Simulation summary

monoclinic Nb2WMoO8 [C2/m, no. 12] by DFT (PBE) => shortest Mo–neighbor distance in the first coordination shell 1.999 Å, maximum first-shell bond length around molybdenum 2.076 Å
Hf2W [Fmmm] by DFT (PBEsol) => E_f 0.17 eV per atom
tetragonal KCdSb [P4/nmm, no. 129], -1.5% strain applied along the [110] axis by AM05 (remark: doubtful) => lowest optical phonon frequency at Γ (imaginary shown as negative) 33.49 cm⁻¹
tetragonal Sc2Se2Te [I-4m2, no. 119] by RPBE (remark: without LO-TO splitting) => highest Γ-point phonon frequency 272 cm⁻¹
PdNi3GeSi3 [Pm] by PW91 (remark: doubtful: it includes the strain energy of another functional's geometry) => E_f -0.42 eV per atom
Ba2CoMnO5 [Ima2] by PBE+U => E_f -2.34 eV per atom
rhombohedral Ge3SiO8 [R-3, no. 148], +2.4% biaxial strain parallel to (0001), zero out-of-plane strain by rigid-ion Morse (force field) => E(ε) − E(0) 20.44 meV per atom, average in-plane stress (tensile positive) 14.66 GPa
tetragonal BaZnAsF [P4/nmm, no. 129] by DFT (PBEsol) => E_f -1.88 eV per atom
tetragonal Sr2CaTa3O9 [P4/mmm, no. 123] by DFT (PBE) (remark: doubtful: it includes the strain energy of another functional's geometry) => E_f -2.91 eV per atom
cubic ErS [Fm-3m, no. 225], +2.4% strain applied along the [001] axis by r2SCAN meta-GGA (remark: not the ground state; doubtful: the cells may be in different spin or electronic states, so their differences needn't come from the stated change) => volume 21.6 Å^3/atom [measured: unstrained ErS (Fm-3m): volume 20.15 Å³/atom (diffraction)]
orthorhombic AgCo3 [Pmmm, no. 47], constrained to the FeCo3 lattice by DFT-LDA => net magnetization 1.22 Bohr magnetons per atom
monoclinic HfPtSe4 [C2/m, no. 12] by r2SCAN+rVV10 => shortest Se–neighbor distance in the first coordination shell 2.543 Å, maximum first-shell bond length around selenium 2.669 Å
infinite-layer CaCuO2 by PW91+U => DOS at the Fermi level 0.169 states/eV per atom, average vF 6.947 10⁵ m/s
rhombohedral LaBiSc2O6 [R32, no. 155], constrained to the LaBiAl2O6 lattice by RPBE => theoretical band gap 2.21 eV
cubic perovskite LaScO3 [Pm-3m, no. 221] by GW (G0W0 from PBE) => theoretical direct gap Eg,dir 3.541 eV [measured: LaScO3 (Pnma): band gap 6.0 eV (onset of optical conductivity)]
trigonal AlB2As3 [P3m1, no. 156] by DFT (PBEsol) => elastic stiffness c44 58.25 GPa, polycrystalline Poisson's ratio ν (Hill average) 0.220, HV (empirical estimate) 10.67 GPa, longitudinal wave speed cL in a polycrystal 6.554 km/s, transverse sound velocity vt of the polycrystalline aggregate 3.927 km/s, Debye temperature from elastic constants 508.0 K
monoclinic Co8GeSi7 [Cm, no. 8] by MACE-MPA-0 (machine-learned potential) => K0 177 GPa
monoclinic TaRuS4 [P2_1/c, no. 14] by revPBE => average DOS within approximately ±0.4 eV of the Fermi level 0.500 states/eV per atom
tetragonal Hf2GeSiO8 [I-4, no. 82] by SevenNet-0 (machine-learned potential) => K0 226 GPa
trigonal Ga4TeSeS2 [P3m1, no. 156] by PBE+D3(BJ) (remark: doubtful: the gap is so narrow that the bands may be crossed or inverted) => theoretical band gap 0.07 eV
orthorhombic BPS4 [I222, no. 23], +1.2% equibiaxial strain in (001) by PBEsol+D3 => volume 20.4 Å^3/atom [measured: unstrained BPS4 (I222): volume 22.15 Å³/atom (diffraction)]
rock-salt SnSb [Fm-3m, no. 225], +0.5% strain applied along the [001] axis by MACE-MPA-0 (machine-learned potential) => volume 29.5 Å^3/atom [measured: unstrained SnSb (Fm-3m): volume 28.79 Å³/atom (diffraction)]
hexagonal WAs [P6_3mc, no. 186] by PET-OMat-S (machine-learned potential) => volume 17.7 Å^3/atom
orthorhombic HfTiO4 [Pmc2_1, no. 26], -0.75% equibiaxial strain in (100) by r2SCAN meta-GGA => volume 18.2 Å^3/atom